Within PBE+D3(BJ), AlBNAs (P-6m2) (at 4.5 GPa) is found to have a relative change in volume ΔV/V0 of -9.716 %.
ε-InSe (P6̄m2) (-0.8% biaxial strain in the (0001) plane) was studied in PBE+D3(BJ), where its lattice constant a equals 4.006 Å, its c lattice constant equals 16.72 Å, its crystallographic density Dx equals 5.541 g/cm3, its average nearest-neighbor distance equals 2.655 Å, its shortest center-to-vertex distance in the In coordination polyhedron equals 2.654 Å and its d_max from In to its first coordination shell equals 2.791 Å. As measured, unstrained InSe (P-6m2) has a = 4.005, c = 16.64 Å (X-ray diffraction). As measured, unstrained InSe (phase not stated) has a density of 5.55 g/cm³.
FeMoPBi (P3m1) was studied in PBEsol, where its lattice constant a equals 3.305 Å, its c lattice constant equals 6.843 Å, its crystallographic density Dx equals 10.05 g/cm3, its average nearest-neighbor distance equals 2.418 Å, its shortest center-to-vertex distance in the Mo coordination polyhedron equals 2.429 Å and its d_max from Mo to its first coordination shell equals 2.900 Å.
NbNiCo₂ (P4/mmm) was studied in LDA, where its calculated band gap equals 0.0 eV.